Na₂CdSe₂O₆ in R-3m, #166 was studied in revTPSS, where its cell volume per atom equals 14.9 Å³/atom.
Within PBEsol, TaNbS₅ in Pm, #6 is found to have a cell volume per atom of 24.0 Å³/atom.
Within r2SCAN+rVV10, wurtzite magnesium telluride (+2% uniaxial strain along [1-100]) is found to have a cell volume per atom of 33.6 Å³/atom. When unstrained MgTe (P63mc) is measured, the volume is 32.42 Å³/atom (diffraction).
Within PET-OMAD-S (machine-learned potential), bcc elemental tantalum (+1.5% biaxial strain in the (001) plane) is found to have a cell volume per atom of 17.8 Å³/atom. Measurements on unstrained Ta (Im-3m) find a volume of 18.01 Å³/atom (diffraction).
GaAl₃O₆ in R3, #146 (-1.2% biaxial strain in the (0001) plane) was studied in SevenNet-l3i5 (machine-learned potential), where its cell volume per atom equals 8.9 Å³/atom.
MnCoP in Pnma, #62 was studied in PBE, where its cell volume per atom equals 11.3 Å³/atom. As measured, MnCoP (Pnma) has a volume of 11.68 Å³/atom (diffraction).
PdAu in R-3m, #166 was studied in r2SCAN+rVV10, where its cell volume per atom equals 16.0 Å³/atom.
CaMg₂Bi₂ in P-3m1, #164 was studied in r2SCAN, where its cell volume per atom equals 30.3 Å³/atom. Experimentally, it has a volume of 29.57 Å³/atom (173 K, diffraction).
Within PBEsol, K₂CoSe₂ in Ibam, #72 (spins alternating (110) planes) is found to have a cell volume per atom of 27.3 Å³/atom.
Within rigid-ion Morse (force field), theta-aluminium oxide (-1% biaxial strain in the (001) plane) is found to have a cell volume per atom of 8.8 Å³/atom. Measurements on unstrained Al2O3 (C2/m) find a volume of 9.37 Å³/atom (diffraction).
Within PET-OMat-S (machine-learned potential), Hf₃Zr₃SiC₂N₃ in Cm, #8 (+1.6% biaxial strain in the (001) plane) is found to have a cell volume per atom of 13.7 Å³/atom.
Within r2SCAN+rVV10, CsCl-type CoFe (at 4.5 GPa) is found to have a cell volume per atom of 11.1 Å³/atom. When CoFe (Pm-3m) at ambient pressure is measured, the volume is 11.66 Å³/atom (diffraction).
Within PBE+D3, In2GaP2As in Imm2 (+1.5% biaxial strain in the (001) plane) is found to have a cell volume per atom of 25.5 Å³/atom.
Within LDA, BiSeCl (bismuth selenide chloride) in Pnma, #62 is found to have a cell volume per atom of 26.4 Å³/atom.
Heusler FeCo₂Si was studied in LDA, where its cell volume per atom equals 10.4 Å³/atom.
CaCu5-type LaCo5 in P6/mmm (-1.5% uniaxial strain along [1-100]) was studied in PBEsol, where its cell volume per atom equals 13.7 Å³/atom. Experimentally, unstrained LaCo5 (P6/mmm) has a volume of 14.96 Å³/atom (diffraction).
gamma-GaSe in R3m was studied in PET-OMat-S+D3(BJ) (machine-learned potential), where its cell volume per atom equals 24.5 Å³/atom. As measured, GaSe (P63/mmc) has a volume of 24.13 Å³/atom (diffraction).
zinc-blende GaP in F-43m was studied in PET-MAD-S 1.6 (machine-learned potential), where its cell volume per atom equals 20.2 Å³/atom. Experimentally, it has a volume of 20.24 Å³/atom (diffraction).
Within r2SCAN, CoNiTe₂ in P-3m1, #164 (+2% uniaxial strain along [0001]) is found to have a cell volume per atom of 17.9 Å³/atom.
Within PET-OMAD-S+D3(BJ) (machine-learned potential), ZrPtS₄ in C2/m, #12 (+0.8% uniaxial strain along [001]) is found to have a cell volume per atom of 18.7 Å³/atom.
RhPd₂ in C2/m, #12 (-2.25% uniaxial strain along [100]) was studied in PET-MAD-S 1.6 (machine-learned potential), where its cell volume per atom equals 14.4 Å³/atom.
Within PBEsol, LuGaAl₂O₆ in R3, #146 is found to have a cell volume per atom of 9.9 Å³/atom.
Within PET-OMAD-S (machine-learned potential), Hf2WMo3N6 in P3m1 is found to have a cell volume per atom of 10.4 Å³/atom.
Within r2SCAN, CaPbTi₂O₅Te in Amm2, #38 is found to have a cell volume per atom of 17.2 Å³/atom.